{"formula": "ordered Hf0.6Zr0.4STe", "sg": "No. 156", "case": "substitutional Sc impurity at the Zr site (Sc_Zr) (site 1 of 2), with 25% scandium", "xc": "r2SCAN+D3(BJ)", "lattice constant a [Å]": 3.774, "lattice constant c [Å]": 31.98, "mean distance from the doped site to its 3 nearest neighbours [Å]": 2.490, "change in volume per atom [%]": -0.401}
{"formula": "(10-10) H4NF-I surface", "case": "11.3 Å slab", "xc": "PW91", "ionization potential [eV]": 6.80}
{"formula": "(110) HgYCsSe3 surface", "sg": "No. 63", "case": "8.1 Å slab", "xc": "HSE06@PBE", "calculated smallest direct gap [eV]": 3.111, "lab value": "bulk HgYCsSe3 (Cmcm): band gap 2.54 eV (single crystal, (001) face, single-crystal optical absorption)"}
{"formula": "AlVC2", "sg": "P63mc", "case": "neutral V vacancy, 32-atom cell", "xc": "DFT-PBEsol", "remark": "doubtful", "net spin moment of the cell [μB]": 0.182, "largest spin moment on one atom [μB]": 0.021}